Calculated properties

When Ca2Cd3Se4Te in Cm (+1.5% uniaxial strain along [100]) is calculated with hybrid DFT (HSE06) (remark: without LO-TO splitting), the highest zone-center phonon frequency is 201 cm⁻¹. When LuTaS4 in P2/c is calculated with hybrid DFT (HSE06) (remark: without LO-TO splitting), the highest zone-center phonon frequency is 441 cm⁻¹. We ran DFT (r2SCAN) on NaLuBi₂O₆ in R3 (remark: without LO-TO splitting) and found that its highest zone-center phonon frequency is 551 cm⁻¹. When TiHfMoC₃ in Imm2 is calculated with DFT-PBEsol (remark: without LO-TO splitting), the highest zone-center phonon frequency is 680 cm⁻¹. We ran PET-OMAD-S (machine-learned potential) on In₃PAs₂ in Imm2 (remark: without LO-TO splitting) and found that its highest zone-center phonon frequency is 309 cm⁻¹. We ran DFT (r2SCAN) on Mo₂InSn₃ in Fmm2 (remark: without LO-TO splitting) and found that its highest zone-center phonon frequency is 220 cm⁻¹. Experiment gives TiO2 (rutile, P42/mnm) a highest zone-centre phonon of 826 cm⁻¹ (Raman). When titanium dioxide in Pna2₁ is calculated with HISS (remark: without LO-TO splitting), the highest zone-center phonon frequency is 1057 cm⁻¹. In experiments on CdS (F-43m), the highest zone-centre phonon is 246 cm⁻¹ (film, 4.1 nm, 100 K, in situ resonant Raman). We ran DFT-PBEsol on CdS in R3m (remark: without LO-TO splitting) and found that its highest zone-center phonon frequency is 295 cm⁻¹. We ran DFT-PBEsol on RbTaF6 in Fm-3m (remark: without LO-TO splitting) and found that its highest zone-center phonon frequency is 685 cm⁻¹. We ran DFT-PBEsol on Ni₅Sn in R32 (remark: without LO-TO splitting) and found that its highest zone-center phonon frequency is 284 cm⁻¹. Measurements on unstrained MoS2 (P63/mmc) find a highest zone-centre phonon of 470 cm⁻¹ (300 K, infrared reflectivity). We ran rVV10 on rhombohedral molybdenum disulfide (+2% strain applied along the [1-100] axis) (remark: without LO-TO splitting) and found that its highest zone-center phonon frequency is 437 cm⁻¹. We ran HISS on gallium tantalate in Cmmm (remark: without LO-TO splitting) and found that its highest zone-center phonon frequency is 878 cm⁻¹. When unstrained MgLa2SnO6 (P21/c) is measured, the highest zone-centre phonon is 668.6 cm⁻¹ (powder, Raman). When MgLa2SnO6 in R-3 (+2.4% uniaxial strain along [0001]) is calculated with r²SCAN+D3(BJ)-ATM (remark: without LO-TO splitting), the highest zone-center phonon frequency is 680 cm⁻¹. We ran DFT (r2SCAN) on zinc peroxide in Pa-3 (ε_biax = -4.5% in the (001) plane, all other strains zero) (remark: without LO-TO splitting) and found that its highest zone-center phonon frequency is 938 cm⁻¹. We ran hybrid DFT (HSE06) on hexagonal niobium diboride ([11-20]–[0001] shear strain: +3.6%) (remark: without LO-TO splitting) and found that its highest zone-center phonon frequency is 824 cm⁻¹. We ran HISS on hcp aluminum (+0.8% strain applied along the [0001] axis) (remark: without LO-TO splitting) and found that its highest zone-center phonon frequency is 309 cm⁻¹. We ran DFT-PBEsol on LaHfNi in P4/nmm (remark: without LO-TO splitting) and found that its highest zone-center phonon frequency is 181 cm⁻¹. We ran r²SCAN+D3(BJ) on In₅N₄ in R-3m (remark: without LO-TO splitting) and found that its highest zone-center phonon frequency is 540 cm⁻¹. When Ir₂Rh₂Cu in Cm (at a pressure of 10 GPa) is calculated with DFT-PBEsol (remark: without LO-TO splitting), the highest zone-center phonon frequency is 247 cm⁻¹. When Sc₆Al₂CO in Fm-3m is calculated with DFT-PBEsol (remark: without LO-TO splitting), the highest zone-center phonon frequency is 568 cm⁻¹. We ran SevenNet-0 (machine-learned potential) on Mg2Sc6BO in Fm-3m (remark: without LO-TO splitting) and found that its highest zone-center phonon frequency is 514 cm⁻¹. As measured, BaS2 (C2/c) has a highest zone-centre phonon of 474 cm⁻¹ (nanostructure, Raman). We ran hybrid DFT (HSE06) on barium disulfide in Immm (remark: without LO-TO splitting) and found that its highest zone-center phonon frequency is 503 cm⁻¹. We ran rVV10 on Hf₂PSe₂ in R-3m (remark: without LO-TO splitting) and found that its highest zone-center phonon frequency is 354 cm⁻¹. When In2Al3N5 in R3m (+2% biaxial strain in the (0001) plane) is calculated with DFT (r2SCAN) (remark: without LO-TO splitting), the highest zone-center phonon frequency is 829 cm⁻¹.